Simulation summary

[PBEsol] CuInTe2 (space group No. 122), biaxially strained by +1.5% in the (100) plane: lattice constant c = 12.58 Å, density = 6.013 g/cm³, mean distance to the nearest neighbour = 2.631 Å, shortest distance from In to its first shell of neighbours = 2.827 Å, longest distance from In to its first shell of neighbours = 2.827 Å, strain normal to the (100) plane = -1.859 % [lab value: unstrained CuInTe2 (I-42d): a = 6.179, c = 12.36 Å; unstrained CuInTe2 (chalcopyrite, I-42d): density 6.1 g/cm³]
[PBE] CoCu (space group No. 164): net moment = 0.80 μB per atom
[PBEsol] ZrHfO4 (space group I-4m2), +3% biaxial strain in the (001) plane, other dimensions held: lowest optical phonon at the zone centre (negative if imaginary) = 116.1 cm⁻¹, mean electronic relative permittivity = 4.325, long-wavelength refractive index (mean over directions) = 2.080, birefringence (extraordinary less ordinary index) = -0.019
[PBE+D3(BJ)] CaSe2 (space group No. 139), uniaxial strain ε = +2% along [001]: energy relative to the unstrained cell = 1.173 meV/atom, uniaxial stress, positive in tension = 0.759 GPa
[HSE06@PBE] MgO (space group Fm-3m), +3% biaxial strain in the (001) plane, other dimensions held: calculated band gap = 5.87 eV [lab value: unstrained MgO (magnesia, Fm-3m): band gap 7.8 eV]
[PBE+D3(BJ)] Bi2S2ICl (space group No. 31): volume = 27.5 Å³ per atom
[PBE] hexagonal InN: lowest optical phonon at the zone centre (negative if imaginary) = 83.86 cm⁻¹
[GW (G₀W₀@PBEsol)] cubic CaTiO3 (space group No. 221): calculated band gap = 3.49 eV [lab value: CaTiO3 (perovskite, Pnma): band gap 3.49 eV (commercial sample)]
[PBEsol] cubic double perovskite Sr2GaTaO6, biaxially strained by +1% in the (110) plane: lowest optical phonon at the zone centre (negative if imaginary) = -112.4 cm⁻¹, mean electronic relative permittivity = 4.549, long-wavelength refractive index (mean over directions) = 2.133
[PBE+D3(BJ)] NbSSe (space group P-6m2): density = 5.669 g/cm³, mean distance to the nearest neighbour = 2.531 Å, lattice constant a = 3.360 Å, lattice constant c = 12.22 Å, mean distance from the Nb site to its 6 nearest neighbours = 2.531 Å
[GFN1-xTB (tight binding)] Ga4PN3 (space group No. 215), at a pressure of 5 GPa: lowest optical phonon at the zone centre (negative if imaginary) = 99.30 cm⁻¹
[LDA] Cs2S3 (space group No. 36): volume = 30.5 Å³ per atom [lab value: volume 34.21 Å³/atom (diffraction)]